Computed values

1. cubic Fe$_{13}$Ge$_3$ in Pm-3m, biaxially strained by -0.75% in the (001) plane: DFT (r2SCAN) (remark: doubtful) cell volume per atom 12.0 Å^3/atom
2. tetragonal HfOSe in P4/nmm, -2.25% (110) biaxial strain, out-of-plane dimension fixed: HLE17 calculated E$_g$ 1.18 eV
3. SnSbSe2 in P21/m: hybrid DFT (HSE06) DOS within ~0.2 eV of E$_F$ 0.145 states/eV per atom
4. orthorhombic Hg$_6$Mg$_2$Sr in Immm, biaxially strained by +2.4% in the (001) plane: DFT-PBEsol DOS within ~0.2 eV of E$_F$ 0.366 states/eV per atom, average in-plane normal stress (+ tensile, − compressive) 1.057 GPa
5. tetragonal Co$_6$CuTa in P4/mmm, +3% [001] uniaxial strain: vdW-DF-cx net spin moment 0.90 μ_B/atom
6. ScVTa2O8 in P2: SevenNet-l3i5 (machine-learned potential) bulk modulus B$_0$ 188 GPa
7. orthorhombic AlCu$_6$Ti$_5$ in Immm: HSE12 cell volume per atom 14.3 Å^3/atom
8. rhombohedral ordered Mg$_{0.8}$Hg$_{0.2}$Te in R-3m, external pressure of 1 GPa: DFT (r2SCAN) cell volume per atom 26.4 Å^3/atom
9. tetragonal Co$_2$CrGe in P4/mmm, biaxially strained by +1.6% in the (110) plane: PET-OMat-S (machine-learned potential) cell volume per atom 12.0 Å^3/atom
10. tetragonal NiSn$_2$U in P4/nmm: r2SCAN+SOC (remark: not the ground state) DOS within ~0.2 eV of E$_F$ 0.863 states/eV per atom, largest single-site spin moment (m$_{max}$) 2.147 Bohr magnetons, maximum on-site orbital magnetic moment (absolute value) 1.172 Bohr magnetons
11. cubic Cu$_2$O$_4$Zn in Fd-3m: DFT (r2SCAN) cell volume per atom 10.1 Å^3/atom
12. tetragonal Co$_2$GaHf$_2$Pt$_2$Zn in P-4m2, +2.25% axial strain along [110] at fixed cross-section: DFT-PBEsol (remark: doubtful) ΔE vs. the undeformed cell 3.446 meV/atom
13. monoclinic Co$_3$Fe$_2$Re$_3$ in Pm: HISS calculated E$_g$ 0.00 eV
14. rhombohedral ordered GaP$_{0.75}$As$_{0.25}$ in R3m: DFT-PBEsol (remark: doubtful) average electron effective mass 0.16 m_0
15. orthorhombic Ge$_2$O$_8$SiSn in Pmmm: DD-r2SCANH calculated direct band gap 4.638 eV
16. PbO2 in Fm-3m: DFT (r2SCAN) cell volume per atom 12.6 Å^3/atom [experiment: PbO2 (P42/mnm): volume 13.88 Å³/atom (diffraction)]
17. trigonal As$_3$Ga$_3$InP in P3m1: DFT (r2SCAN) unit-cell edge length a 4.031 Å, cell length c 13.36 Å, theoretical density 5.120 g/cc, average nearest-neighbor distance ⟨d$_{NN}$⟩ 2.465 Å
18. cubic LiMnRu$_2$ in Fm-3m: MACE-MPA-0 (machine-learned potential) (remark: not the ground state) isotropic aggregate V$_P$ 5.300 km s⁻¹, transverse acoustic velocity v$_T$ in polycrystalline form 2.759 km s⁻¹, Debye temperature from elastic constants 397.2 K
19. tetragonal CaCdMo$_2$O$_8$ in I-4: DFT-PBEsol ε(0) 13.7
20. tetragonal GaIn$_2$N$_7$Sc$_4$ in I4mm, +0.8% [001] uniaxial strain: DFT-PBEsol ΔE vs. the undeformed cell 0.536 meV/atom, uniaxial stress (+ tensile, − compressive) 2.011 GPa
21. rhombohedral Cl$_6$NiZn in R-3: DFT (r2SCAN) cell volume per atom 20.2 Å^3/atom
22. monoclinic BaBiCuS$_3$ in P2$_1$/m: DFT-PBEsol average electron effective mass 0.41 m_0
23. rhombohedral AlB$_2$Ga$_2$N$_5$ in R3m: PET-MAD-S 1.6 (machine-learned potential) bulk modulus B$_0$ 239 GPa
24. Hf10PdPt in C2/m: TM cell volume per atom 20.2 Å^3/atom